First-principles data

DD-r²SCANH with spin-orbit coupling gives orthorhombic Y2Hf2O7 (space group Amm2, No. 38) a calculated band gap of 5.37 eV. PBE0 gives rhombohedral LiCaF3 (space group R3c, No. 161) a calculated band gap of 10.23 eV. In experiments on Cd(OH)2 (P-3m1), the band gap is 4.45 eV (nanostructure, 40 nm, optical absorption). HSE06 predicts that trigonal Cd(OH)2 (space group P-3m1, No. 164) has a calculated band gap of 3.43 eV. PBE gives tetragonal Cs9GdTe8 (space group I-4, No. 82) a calculated band gap of 1.08 eV. an optimally tuned hybrid with spin-orbit coupling predicts that WO2(TeO3) (space group C2) has a calculated band gap of 4.67 eV. r²SCAN predicts that hexagonal SrAgSb (space group P63/mmc, No. 194) has a calculated band gap of 0.25 eV. r²SCAN gives Co2HfSi (space group Fm-3m) a calculated band gap of 0.00 eV. r²SCAN predicts that orthorhombic Li2MoO4 (space group Fddd, No. 70) (non-spin-polarized) has a calculated band gap of 4.91 eV.